1. CdZn4S5 in Cm: HSE06@PBE calculated maximum gap around the Fermi energy 2.511 eV, calculated gap between the highest occupied and lowest unoccupied levels 2.511 eV; vs measured: CdZn4S5 (alloy, F-43m): band gap 3.25 eV (film, 190 nm, optical absorption)
2. cuprite (dicopper oxide), Mn-on-Cu substitution, substitution level 1/32: r2SCAN (remark: doubtful: the moment doesn't fit the electron count, so bands are partly filled on this k-mesh) calculated maximum gap around the Fermi energy 0.625 eV, calculated gap between the highest occupied and lowest unoccupied levels 0.000 eV; vs measured: undoped Cu2O (cuprite, Pn-3m): band gap 2.17 eV
3. wurtzite aluminium nitride in P6₃mc, Pb-on-Al substitution, doped with 2.78% lead and biaxially strained by +1% in the (0001) plane: PBE+rVV10L calculated maximum gap around the Fermi energy 2.261 eV, calculated gap between the highest occupied and lowest unoccupied levels 0.118 eV; vs measured: undoped AlN (hexagonal, P63mc): band gap 5.9 eV (293 K)
4. SnSi3C4 in P-43m, Al substituting for Sn, 1 in 8: revPBE+D3(BJ) calculated maximum gap around the Fermi energy 1.680 eV, calculated gap between the highest occupied and lowest unoccupied levels 0.000 eV
5. silicon dioxide in Ima2, neutral O vacancy defect (site 1 of 3), 36-site supercell: PBEsol calculated maximum gap around the Fermi energy 5.426 eV, calculated gap between the highest occupied and lowest unoccupied levels 5.426 eV; vs measured: undoped SiO2 (amorphous, fused silica): band gap 9.0 eV (298 K)
6. Ga₃AlN₄ in P3m1: PBEsol calculated maximum gap around the Fermi energy 2.308 eV, calculated gap between the highest occupied and lowest unoccupied levels 2.308 eV; vs measured: Al0.25Ga0.75N (alloy, amorphous): optical gap 4.1 eV (film, from transmission cutoff near 300 nm, UV-visible transmission)
7. ilmenite-type calcium tin oxide: HSE06@PBE calculated maximum gap around the Fermi energy 4.741 eV, calculated gap between the highest occupied and lowest unoccupied levels 4.741 eV; vs measured: band gap 4.4 eV (powder, optical absorption)
8. rock salt rubidium chloride in Fm3̄m: PBE calculated maximum gap around the Fermi energy 5.056 eV, calculated gap between the highest occupied and lowest unoccupied levels 5.056 eV; vs measured: band gap 8.3 eV
9. hafnium zirconate in P4̄m2: LDA calculated maximum gap around the Fermi energy 4.119 eV, calculated gap between the highest occupied and lowest unoccupied levels 4.119 eV
10. In₄AlP₃As₂ in R3m: PBE calculated maximum gap around the Fermi energy 0.419 eV, calculated gap between the highest occupied and lowest unoccupied levels 0.419 eV
11. Hf3ZrO8 in Pmm2, neutral O vacancy (site 5 of 6), 24-atom cell: PBE calculated maximum gap around the Fermi energy 2.498 eV, calculated gap between the highest occupied and lowest unoccupied levels 1.000 eV
12. CdZn₄SSe₄ in Cm, neutral Zn vacancy defect (site 2 of 4), 30-site supercell: revPBE calculated maximum gap around the Fermi energy 1.318 eV, calculated gap between the highest occupied and lowest unoccupied levels 0.000 eV